Measurements on K2ReBr6 (Fm-3m) find a formation enthalpy of -1036 kJ/mol, or -1.193 eV/atom (solution thermochemistry). r²SCAN gives antifluorite K2ReBr6 (space group Fm-3m) a formation energy from the elements of -1.19 eV atom⁻¹.

r²SCAN gives Mn₂FeCo₂ intermetallic (space group I4/mmm, no. 139) a magnetic moment of 0.00 μB per atom.

r²SCAN predicts that CuFeCl4 (space group P-42c) has a maximum altermagnetic splitting ΔE_max of 0.20 eV, an average altermagnetic spin splitting of 0.041 eV and a stabilization energy of the best altermagnetic state over the best non-altermagnetic state of 0.4 meV per magnetic atom.

r2SCAN+U gives chromium fluoride (Cr₂F₅) (space group C2/m, no. 12) a computed smallest direct band-gap energy Eg,dir of 2.91 eV.